Simulation summary

At the PBE level, SnGeSiN4 in #6 ((001) in-plane biaxial strain of +1%) shows a theoretical minimum direct band gap of 1.458 eV.
According to PBE, triclinic CaGe2O5 has an electron effective mass m* of 0.34 m_e.
At the LDA level, ScAlO3 (scandium orthoaluminate) in #155 (uniaxial strain ∥ [0001]: -2.4%) shows a theoretical minimum direct band gap of 4.108 eV.
According to PET-MAD-S 1.6 (machine-learned potential), AgK5Te3 in #189 (under 1 GPa pressure) has a V/N of 40.0 A^3/atom.
According to optB88-vdW, SbO2 in Fm-3m (at 16 GPa) has an electronic density of states at the Fermi level N(EF) of 0.449 states/eV per atom and a ⟨vF⟩ of 4.087 10⁵ m/s.
According to PBEsol, B1 scandium mononitride has a V/N of 11.1 A^3/atom. In experiments on ScN (Fm-3m), the volume is 10.94 Å³/atom (diffraction).
According to mBJ, GaAlN2 in P3m1 (+3.6% biaxial strain in the (0001) plane) has a theoretical minimum direct band gap of 3.091 eV.
At the r²SCAN level, Nb3Mo3PtAl in R3 (-1% uniaxial strain along [0001]) shows an electronic DOS in a window of about ±0.2 eV centered on the Fermi energy of 1.146 states/eV per atom.
At the r²SCAN level, Pb2SeSO6 in #6 (remark: doubtful: it includes the strain energy of another functional's geometry) shows a formation energy from the elements of -1.30 eV per atom.
At the PET-OMat-S (machine-learned potential) level, BaSrZr2O6 in P4/mmm (at 8 GPa) shows a V/N of 14.2 A^3/atom.
At the PBE level, Nb2CTi in #166 shows an electronic DOS in a window of about ±0.2 eV centered on the Fermi energy of 1.017 states/eV per atom and a ⟨vF⟩ of 2.963 10⁵ m/s.
At the PBE level, B2 ZnAu shows an electronic DOS in a window of about ±0.2 eV centered on the Fermi energy of 0.241 states/eV per atom and a ⟨vF⟩ of 15.21 10⁵ m/s.
At the LDA level, SbFeO3 in #160 shows an electronic DOS in a window of about ±0.2 eV centered on the Fermi energy of 0.674 states/eV per atom, a spin polarization P close to the Fermi level of -69.87 % and a maximum local spin moment of 2.160 Bohr magnetons.
According to PBEsol, monoclinic hafnium dioxide (-3% strain along [001], no Poisson relaxation) has an avg. NN distance rNN of 2.055 Å, a d_min(Hf–first shell) of 2.028 Å and a distance from hafnium to the furthest atom in its first coordination sphere of 2.179 Å.
According to PBEsol, AlSb (aluminium antimonide) in #63 (uniaxial strain ∥ [010]: -3%) has an a-axis lattice constant of 5.613 Å, a b lattice parameter of 6.124 Å, a lattice parameter c of 5.271 Å, a ρ of 5.453 g cm⁻³, an avg. NN distance rNN of 2.788 Å and a d_min(Sb–first shell) of 2.788 Å. When unstrained AlSb (F-43m) is measured, the density is 4.218 g/cm³ (298 K).
According to SevenNet-0 (machine-learned potential), Rb2ThF6 in P-62m (on the lattice of K2ThF6) has an isotropic shear modulus μ (Hill approximation) of 20.63 GPa, a Young's modulus (Voigt–Reuss–Hill average) of 55.78 GPa, a single-crystal elastic constant C11 of 86.96 GPa, a single-crystal elastic constant C12 of 56.20 GPa, a single-crystal elastic constant C13 of 37.45 GPa and a single-crystal elastic constant C33 of 130.8 GPa.
According to PBE, B2 MnV has a single-crystal elastic constant C44 of 85.75 GPa, a Poisson's ratio νH in the Hill approximation of 0.292, an isotropic aggregate VP of 7.331 km s⁻¹, a transverse sound velocity vt of the polycrystalline aggregate of 3.975 km s⁻¹ and a ΘD (elastic) of 577.4 K.
At the PW91 level, Si3ZrO8 in #65 shows a theoretical energy gap of 1.70 eV.
According to PBE, MgPb4Se3Te2 in #160 has a bulk modulus of 45 GPa.
At the PBE level, Ni3La7 in #186 ((10-10) in-plane biaxial strain of +2%) shows an electronic DOS in a window of about ±0.4 eV centered on the Fermi energy of 1.176 states/eV per atom, a strain energy of 3.677 meV/atom and a ⟨σ∥⟩ (tension positive) of 1.095 GPa.
At the r²SCAN level, ZnPbSTe in #123 (under 0.5 GPa pressure) shows a V/N of 25.4 A^3/atom.
According to LDA, VNaS2 in #164 has a net magnetization of 0.50 μ_B/atom.
According to PBEsol, B4 magnesia ((11-20) in-plane biaxial strain of +2%) (remark: without LO-TO splitting) has a highest-frequency Γ mode without LO–TO splitting of 518 cm⁻¹. Experiment gives unstrained MgO (rocksalt, Fm-3m) a highest zone-centre phonon of 401 cm⁻¹ (powder, IR absorption).
According to LDA, AgAuO8I2 in #160 has a theoretical energy gap of 0.00 eV.
At the PET-MAD-S 1.6 (machine-learned potential) level, Cu3PBi in #25 (remark: doubtful: it relaxed to a cell whose proportions differ from the given one's by over 8%) shows a lowest zone-centre optic mode frequency (negative when imaginary) of 56.93 cm⁻¹.
According to PBEsol, ScCdInO4 in R3m has an a-axis lattice constant of 3.455 Å, a lattice parameter c of 27.85 Å, a ρ of 5.816 g cm⁻³, an avg. NN distance rNN of 2.109 Å, a d_min(Cd–first shell) of 2.170 Å and a distance from cadmium to the furthest atom in its first coordination sphere of 2.183 Å.
At the PBE level, Sc2GaInN4 in #160 ((0001) in-plane biaxial strain of -1.5%) shows a theoretical energy gap of 1.25 eV.
At the r2SCAN+rVV10 level, 2H-tungsten disulphide shows a single-crystal elastic constant C33 of 51.09 GPa, a single-crystal elastic constant C44 of 16.21 GPa and a Poisson's ratio νH in the Hill approximation of 0.214.
At the PET-OMAD-S (machine-learned potential) level, NaBiS2 (sodium bismuth disulfide) in #65 shows a transverse sound velocity vt of the polycrystalline aggregate of 2.240 km s⁻¹ and a ΘD (elastic) of 258.9 K.
According to SevenNet-l3i5 (machine-learned potential), AlGa2ScO6 in #146 has a bulk modulus of 191 GPa.
According to PBE, Cr2InAgO8 in #82 (remark: doubtful) has an orientationally averaged effective hole mass (harmonic average) of 2.389 m_e.
At the r2SCAN+rVV10 level, Cu2SeBr2 in #47 (under 2 GPa pressure) shows an electronic DOS in a window of about ±0.2 eV centered on the Fermi energy of 0.751 states/eV per atom.